Calculated properties

SCAN gives hexagonal Zr5TiN6 in P-6m2, no. 187 (remark: doubtful: it includes the strain energy of another functional's geometry) a formation enthalpy of -1.9 eV atom⁻¹.
rev-vdW-DF2 predicts that rhombohedral PbSiSe3 in R3m, no. 160 has a V/N of 25 Å^3/atom.
r2SCAN+D3(BJ) gives α-BeCl2 (+3.6% biaxial strain in the (001) plane) a V/N of 23 Å^3/atom. Measurements on unstrained BeCl2 (Ibam) find a volume of 22.58 Å³/atom (diffraction).
TPSS gives cubic Fe2KS6 in Fd-3m, no. 227 (remark: not the ground state) a magnetization M of 0.4 μB per atom.
CHGNet 0.3.0 (machine-learned potential) gives LaIn3 in Pm-3m a Voigt–Reuss–Hill shear modulus of 3.28 GPa, a VRH Young's modulus of 9.61 GPa, an elastic stiffness constant C11 of 48.43 GPa, an elastic stiffness constant C12 of 43.65 GPa, an elastic stiffness constant C44 of 4.05 GPa and a Poisson's ratio (Hill) of 0.465.
PET-OMAD-S (machine-learned potential) gives Hg2SSe in R3m an elastic stiffness constant C44 of 11.72 GPa, a Poisson's ratio (Hill) of 0.379, a polycrystalline P-wave velocity of 3.024 km s⁻¹, a polycrystalline transverse sound velocity of 1.333 km s⁻¹ and a θ_D from elastic constants of 149.3 K.
DFT (LDA) predicts that Ge6SeTe5 in Cm (+2% biaxial strain in the (001) plane) (remark: doubtful: the gap is so narrow that the bands may be inverted) has an effective mass of electrons of 0.24 m_e.
DFT-PBE predicts that orthorhombic Co8La3B2Si4 in Fmmm, no. 69 has a V/N of 14 Å^3/atom.
optB88-vdW predicts that GaAl6As6P in R3m has a harmonic mean of the directional hole effective masses of 0.222 m_e.
DFT (r2SCAN) predicts that monoclinic Al2GaIn5N6Sb2 in Pm, no. 6 has a N(E) within ~0.4 eV of E_F of 0.133 states/eV per atom.
DFT-PBE predicts that trigonal Al2CaGe2 in P-3m1, no. 164 (+1.6% uniaxial strain along [0001]) has a length of lattice vector a of 4.194 angstrom, a lattice parameter c of 7.274 angstrom, a D_calc of 3.587 g/cc, a nearest-neighbor distance averaged over all atoms of 2.660 angstrom, a d_min(Ca–first shell) of 3.076 angstrom and a d_max from Ca to its first coordination shell of 3.076 angstrom. In the lab, unstrained Al2CaGe2 (P-3m1) shows a = 4.175, c = 7.173 Å (powder, X-ray diffraction).
HSEsol predicts that orthorhombic Ti2ZrBa3O9 in Pmm2, no. 25 (+3.38% shear strain between [010] and [100]) (remark: doubtful: the cell may not be fully relaxed) has a calculated bandgap energy of 3.5 eV.
DFT-PBEsol gives Cs2SiP2 in Ibam (-1.5% uniaxial strain along [010], other dimensions held) a harmonic mean of the directional hole effective masses of 0.698 m_e, a strain energy of 0.864 meV/atom and an applied uniaxial stress (σ > 0 for tension) of -0.576 GPa.
GLLB-SC gives monoclinic GeSiO4 in C2, no. 5 (+4.5% uniaxial strain along [001], other dimensions held) (remark: doubtful) a harmonic mean of the directional hole effective masses of 4.495 m_e.
DFT-PBEsol predicts that breithauptite (NiSb) in P63/mmc (-1% biaxial strain in the (0001) plane) has a N(E) within ~0.2 eV of E_F of 0.469 states/eV per atom, an avg. Fermi velocity v_F of 6.459 10⁵ m/s, a strain energy of 2.185 meV/atom and an average in-plane stress (σ_xx + σ_yy)/2 (tensile > 0) of -2.255 GPa.
DFT-PBE gives cubic BAs in F-43m, no. 216 (-0.5% biaxial strain in the (001) plane) (remark: without LO-TO splitting) a top zone-centre optical mode of 684 cm⁻¹. Experiment gives unstrained BAs (zinc blende, F-43m) a highest zone-centre phonon of 698 cm⁻¹ (single crystal, 294 K, Raman spectroscopy).